Sc2BiSe (R-3m) by GGA-PBEsol => density of states N(E) averaged over approximately EF ± 0.2 eV 0.519 states/eV per atom, average band velocity magnitude at EF 4.409 10⁵ m/s, shear modulus (VRH average) 42.24 GPa, Hill Young's modulus EH 106.9 GPa, single-crystal elastic constant C11 124.7 GPa, single-crystal elastic constant C12 39.97 GPa
K2PtF4Cl2 (I4/mmm, tetragonal) by TPSS => electron band mass 0.78 mₑ
ZrSi2 (Cmcm) by WC => V/N 17 Å^3/atom [experiment: volume = 16.79 Å³/atom (diffraction)]
ScTiCu4GeAl (P4/mmm, tetragonal) by HSE => calculated bandgap 0.0 eV
Ga3BP4 (P-4m2, tetragonal) by r²SCAN => mh* (harmonic average over directions) 0.242 mₑ, shear modulus (VRH average) 69.47 GPa, Hill Young's modulus EH 169.7 GPa, single-crystal elastic constant C11 199.3 GPa, single-crystal elastic constant C12 32.80 GPa
Mg2Cd2HgSeTe4 (Cm, monoclinic) by PET-OMAD-S (machine-learned potential) => V/N 33 Å^3/atom
AlNbO4 (I-4m2, tetragonal), I-4m2 starting geometry by RS-DDH => calculated bandgap 3.6 eV
D022 VPd3, -2% biaxial strain parallel to (001) by HISS => calculated bandgap 0.0 eV
ScInBiO2 (I4mm, tetragonal), biaxially strained by +2.4% in the (001) plane, cell otherwise fixed by HSE => calculated bandgap 0.0 eV
CaSnF6 (P312, trigonal), at 4 GPa by DD-RSH-CAM => calculated smallest valence-to-conduction band gap at the same k-point 12.69 eV
Li2O (Fm-3m), +1% uniaxial strain along [001] by PBEsol+D3(BJ) => V/N 8 Å^3/atom [experiment: unstrained Li2O (Fm-3m): volume = 8.18 Å³/atom (diffraction)]
β-Ti3Au (Pm-3n, cubic) by HISS+SOC (remark: without LO-TO splitting) => ω_max(Γ) 328 cm⁻¹